PET-OMat-S (machine-learned potential) predicts that Mn1 O6 Sr2 Ti1 (P4/mmm) (strained +1.5% in shear between [110] and [001]) (remark: not the ground state) has an energy relative to the unstrained cell of 0.891 meV/atom and a shear stress of 1.583 GPa.
As measured, Fe1 O1 (Fm-3m) has a volume of 10.12 Å³/atom (298 K, diffraction). PBE gives Fe1 O1 (Fm-3m) a volume of 10.0 Å³/atom.